DFT results

## Nb2V2C3 [R3m], W substituting for Nb (6-fold site), 1 in 8
SevenNet-l3i5 (machine-learned potential) results
substitution energy: 1.61 eV

## Ga<sub>2</sub>Te<sub>5</sub> [I4/m, #87], Te-site Zn (ZnTe) (4-fold site), 1 out of 20
r²SCAN results
calculated widest gap near the Fermi level: 1.202 eV
calculated gap between filled and empty levels: 1.202 eV
experiment: Ga2Te5 (I4/m): smallest direct gap 1.36 eV (film, optical absorption corrected for scattering)

## BaSc2S3 [P-3m1], Ta substituting for Sc, 1 in 8
HSE results
remark: doubtful
density of states within about 0.4 eV of the Fermi level: 0.333 states/eV per atom

## 1T-SiTe2 [P-3m1], Ti substituting for Si, 1 in 9
OFR2 results
remark: doubtful: it includes the strain energy of another functional's geometry
substitution energy: -1.95 eV

## Ti6CSb2 [Fm-3m]
GGA-PBEsol results
bulk modulus: 144 GPa

## Au<sub>5</sub>Ga<sub>2</sub>Ge<sub>2</sub> [C2/m, #12], Ga-site Cd (CdGa), 1 out of 6
r2SCAN+SOC results
remark: doubtful: it includes the strain energy of another functional's geometry
substitution energy: -0.06 eV

## Co<sub>9</sub>Ag<sub>7</sub> [P3m1, #156], Co-site Ru (RuCo) (site 2 of 9), 3.7% Ru substitution
N12 results
density of states within about 0.4 eV of the Fermi level: 0.885 states/eV per atom
spin polarisation near the Fermi level: -58.22 %
net spin moment of the cell: 40.64 μB
largest spin moment on one atom: 1.638 μB

## SrZnO<sub>2</sub> [R-3m, #166], O-site S (SO), 1 out of 14
HSE results
calculated widest gap near the Fermi level: 3.615 eV
calculated gap between filled and empty levels: 3.615 eV
experiment: SrZnO2 (Pnma): band gap 3.95 eV (nanostructure, optical absorption edge)